wolframite-type MnMoO4 (P2/c) by MACE-MPA-0 (machine-learned potential) -> volume 12.1 Å³ per atom [lab value: MnMoO4 (C2/m): volume 14.23 Å³/atom (diffraction)]
LaBi2 (Cmmm) by r2SCAN-L (remark: doubtful: it includes the strain energy of another functional's geometry) -> formation energy -0.76 eV per atom
rhombohedral Sr2CoGe (R3m) by PET-OMat-S (machine-learned potential) -> volume 31.4 Å³ per atom
Gd2Pd6In (P-3m1), +0.75% uniaxial strain along [0001] by DFT (PBEsol) -> mean transverse strain -0.253 %